Calculated properties

crystal & symmetry & system & functional & remark & result & experiment \\
\hline
Sc2O3 & R-3c & at 4 GPa & LAK & - & calculated band gap 4.99 eV & Sc2O3 (Ia-3) at ambient pressure: band gap = 6.3 eV \\
MgHfO$_{3}$ & No. 99 & - & PBE+D3(BJ) & doubtful: the cell is unstable against strain in DFT & elastic constant C11 214.0 GPa; elastic constant C12 28.91 GPa; elastic constant C13 90.92 GPa; elastic constant C33 99.37 GPa; elastic constant C44 -114.7 GPa & - \\